Computed values

## triclinic C14H12Ag2F6N4O4 [#2]
rVV10 results
atomic volume: 10.4 Å³ per atom
experiment: volume = 10.90 Å³/atom (293 K, diffraction)